DFT results

As$_{5}$LaW$_{2}$ [Pm] by r2SCAN+rVV10 -> theoretical band gap 0.00 eV
scandium sesquitelluride [R$\bar{3}$c], NM calculation by r2SCAN+rVV10 -> volume 30.1 Å³ per atom [measured: Sc2Te3 (Fddd): volume = 29.41 Å³/atom (298 K, diffraction)]
BiCrMg$_{2}$ [P$\bar{3}$m1] by r2SCAN+rVV10 -> net moment 0.00 μB per atom
GaO$_{2}$Sn [Immm] by r2SCAN+rVV10 -> net moment 0.00 μB per atom
Ca$_{2}$ClF$_{2}$K$_{2}$N [R$\bar{3}$m] by DD-RSH-CAM -> theoretical excess of the least direct gap over the band gap by DD-RSH-CAM 0.00 eV
AsTa$_{2}$Te$_{2}$(0001) surface [R$\bar{3}$m] by GGA-PBEsol -> surface energy 0.05 J/m²
F$_{4}$Pd$_{11}$Si$_{4}$ [P2$_{1}$], NM calculation by r²SCAN -> energy of formation -1.12 eV per atom
In$_{7}$Si [P2$_{1}$/m] by GGA-PBEsol -> energy of formation 0.04 eV per atom
Sn4C [Cmcm] by r²SCAN -> energy of formation 0.07 eV per atom
Ca3Mg2As2S2 [P-3m1] by r²SCAN -> density 3.03 g/cm³, energy above competing phases 26 meV/atom, cohesive energy 4.07 eV/atom
delta-AgO$_{5}$V$_{2}$ by r2SCAN+U (remark: the magnetic order is undecided) -> largest atomic moment 0.65 μB, magnetisation 0.12 T, lead of parallel spins over the best other order 0.0 meV per magnetic atom
Sc3NiC4 [Immm], (112) surface, no spin by r²SCAN -> surface energy 1.57 J/m²